First-principles data

Measurements on Pt (Fm-3m) find a bulk modulus of 280 GPa (polycrystal, annealed, commercial purity). According to DFT-PBE, platinum (Pt) has a bulk modulus of 250 GPa.
In the lab, PbS (Fm-3m) shows a bulk modulus of 62.8 GPa (rocksalt (B1)). According to DFT-PBE, B1 lead monosulfide has a bulk modulus of 53 GPa.
According to DFT-PBEsol, BeZn$_{3}$S$_{4}$ [#156] has a bulk modulus of 82 GPa.
Measurements on H2NiO2 (P-3m1) find a bulk modulus of 88 GPa. At the r²SCAN+rVV10 level, H2NiO2 [P3m1] (remark: not the ground state) shows a bulk modulus of 62 GPa.
According to PET-OMat-S (machine-learned potential), BaCa$_{2}$Bi$_{2}$ [#164] has a bulk modulus of 26 GPa.
According to PET-MAD-S 1.6 (machine-learned potential), SbBP$_{2}$ [#156] has a bulk modulus of 64 GPa.
At the MACE-MPA-0 (machine-learned potential) level, Fe$_{4}$CoPtNi$_{2}$ [#123] shows a bulk modulus of 182 GPa.
According to PET-OMat-S (machine-learned potential), Ti$_{2}$PdNiSi$_{4}$ [#6] has a bulk modulus of 143 GPa.
At the DFT-PBEsol level, zinc silicon nitride (ZnSiN$_{2}$) [#156] shows a bulk modulus of 185 GPa.
According to DFT (LDA), Sb3GaPAs3 [Pmm2] has a bulk modulus of 54 GPa.
Measurements on unstrained CsBr (phase not stated) find a bulk modulus of 15.8 GPa (298 K, adiabatic, from single-crystal elastic constants, ultrasonic). According to PET-MAD-S 1.6 (machine-learned potential), caesium bromide (CsBr) [#221] (on the lattice of TlBr) has a bulk modulus of 42 GPa.
When Ti3Al (P63/mmc) is measured, the bulk modulus is 113 GPa. According to DFT (LDA), trititanium aluminide (Ti$_{3}$Al) [#225] has a bulk modulus of 124 GPa.
When TaC (rock salt, Fm-3m) is measured, the bulk modulus is 283 GPa (single crystal, from measured single-crystal elastic constants). At the DFT-PBE level, tantalum(IV) carbide (TaC) [#189] shows a bulk modulus of 264 GPa.
Experiment gives Se (hexagonal, P3121) a bulk modulus of 9.1 GPa (298 K). According to PBE+D3(BJ), Se [Pm-3m] has a bulk modulus of 80 GPa.
According to MACE-MPA-0 (machine-learned potential), GaAl5N3P3 [P3m1] has a bulk modulus of 117 GPa.
At the MACE-MPA-0 (machine-learned potential) level, VPtSi [F-43m] shows a bulk modulus of 189 GPa.
When SiC (phase not stated) is measured, the bulk modulus is 226 GPa (ceramic, ultrasonic pulse-echo). According to DFT-PBE, carborundum (SiC) [#156] has a bulk modulus of 214 GPa.
According to PET-MAD-S 1.6+D3(BJ) (machine-learned potential), CuAu-ordered In$_{0.5}$Ga$_{0.5}$Sb [#115] has a bulk modulus of 46 GPa.
According to SevenNet-0 (machine-learned potential), AgNiF4 [Cmmm] has a bulk modulus of 69 GPa.
At the DFT-PBE level, PbHg$_{2}$SSe$_{2}$ [#164] shows a bulk modulus of 55 GPa.
According to rigid-ion Morse (force field), ordered Mg$_{0.5}$Zn$_{0.5}$SiO$_{3}$ [#8] has a bulk modulus of 144 GPa.
At the PET-OMat-S (machine-learned potential) level, CrV$_{3}$O$_{6}$ [#146] shows a bulk modulus of 193 GPa.
Experiment gives unstrained CdGa2Se4 (I-4) a bulk modulus of 41.5 GPa (experimental value quoted from Grzechnik et al.). At the DFT-PBEsol level, CdGa2Se4 [I-4] (on the lattice of CdGa2S4) shows a bulk modulus of 70 GPa.
When MnTe (P63/mmc) is measured, the bulk modulus is 54 GPa. According to DFT-PBEsol, manganese monotelluride (MnTe) [#36] has a bulk modulus of 41 GPa.